RPA@r2SCAN predicts that NaRhS$_2$ in R$\bar{3}$m, no. 166 has a formation energy from the elements of -0.97 eV per atom. r²SCAN predicts that Ni$_3$Sb in I4/mmm, no. 139 has a V/N of 12.6 A^3/atom. In experiments on Ni3Sb (Pmmn), the volume is 13.02 Å³/atom (diffraction). DFT-LDA gives Li3Cl2At in Imm2 (-2.4% biaxial strain in the (001) plane) a calculated E$_g$^dir of 2.918 eV. r²SCAN gives Nb4Mo3Pt in Pmmm (+4.5% biaxial strain in the (001) plane) a unit-cell edge length a of 3.407 Å, a unit-cell edge length b of 4.760 Å, a lattice parameter c of 8.592 Å, a theoretical density of 10.19 g/cm^3, an average nearest-neighbor distance of 2.725 Å and a shortest bond length from Pt to its first coordination sphere of 2.774 Å. GGA-PBEsol predicts that CaOSrTe in P6$_3$mc, no. 186 (remark: without LO-TO splitting) has a top zone-centre optical mode of 547 cm^-1. r²SCAN predicts that KNbO$_3$ in P4mm, no. 99 (uniaxially strained by -4.5% along [001]) (remark: doubtful: two programs disagree under PBEsol; without LO-TO splitting) has a top zone-centre optical mode of 533 cm^-1. Measurements on unstrained KNbO3 (orthorhombic perovskite, Amm2) find a highest zone-centre phonon of 602 cm⁻¹ (ceramic, 300 K, Raman scattering). GGA-PBEsol gives BrCl$_4$ITl$_2$Zr in Cm, no. 8 (biaxial ε$_∥$ = +3%, (001) plane) an orientationally averaged electronic relative permittivity ε$_r$,∞ of 4.412 and a static refractive index n(0) averaged over directions of 2.100. SCAN+rVV10 predicts that MgWPt2 in P4/mmm has a D(E) averaged from about 0.2 eV below to about 0.2 eV above E$_F$ of 0.404 states/eV per atom. HSE predicts that BaSrMnTeO6 in F-43m (remark: not the ground state) has a calculated energy band gap of 2.24 eV. GGA-PBEsol gives ordered HgS$_{0.5}$Se$_{0.5}$ in R3m, no. 160 (remark: doubtful: two programs disagree under PBEsol) a phonon thermal conductivity along the c-axis at room temperature of 1.061 W/(m·K). GGA-PBEsol gives Bi2ScAlO6 in R3, #146 a transverse elastic wave velocity in the polycrystal of 2.807 km s⁻¹ and a Θ$_D$ (elastic) of 404.3 K. MS0 gives Na$_2$SbScTe$_4$ in P2/m, no. 10 a formation energy from the elements of -0.89 eV per atom.